First-principles data

GGA-PBEsol predicts that NbWC2 (110) [No. 123] (film 4.4 angstroms in thickness) has an electron work function of 3.91 eV.

GGA-PBEsol gives TaP [No. 109] a calculated electronic gap between occupied and empty levels of 0.000 eV.

GGA-PBE predicts that the (001) surface of rock-salt PbS [Fm-3m] (14.6 Å film) has an electron affinity χ of 3.31 eV. When PbS (Fm-3m) is measured, the electron affinity is 4.6 eV (300 K).

PBE+D3(BJ) predicts that WTeS [No. 12] has a formation energy per atom of -0.49 eV atom⁻¹.

DFT-LDA predicts that a neutral Si vacancy (site 1 of 8) in GeSi4 [R3m] (40-atom cell, Si-rich) (remark: doubtful: it includes the strain energy of another functional's geometry) has an E_f of 3.17 eV.

revPBE gives the (110) surface of zinc-blende CdSe [F-43m] (8.8 Å film) (remark: doubtful: it includes the strain energy of another functional's geometry) a specific surface energy of 0.19 J m⁻².

SevenNet-l3i5 (machine-learned potential) gives SrBiO2Br [No. 63] a formation energy per atom of -1.98 eV atom⁻¹.

GGA-PBEsol predicts that a neutral V_In center in ScCu2InO4 [No. 164] ((0001) biaxial strain ε = -1%, 32-atom cell, relative to the pure elements) has an E_f of 5.87 eV.

HSE gives YCN (010) [No. 12] (film 5.6 angstroms in thickness) a calculated electronic band gap of 0.96 eV.

GGA-PBEsol gives MnFePtNi (110) [No. 99] (film 7.6 angstroms in thickness) a specific surface energy of 2.31 J m⁻².

optB88-vdW gives a two-dimensional (2D) nanosheet of 2H-GaS (1L) an ionization potential (IP) of 6.38 eV. Experimentally, GaS (P63/mmc) has an ionisation energy of 6.5 eV (ultraviolet photoemission in ultrahigh vacuum).

PBE+D4 predicts that anticotunnite Na2S (001) (film 12.5 angstroms in thickness) has an electron affinity χ of 1.99 eV.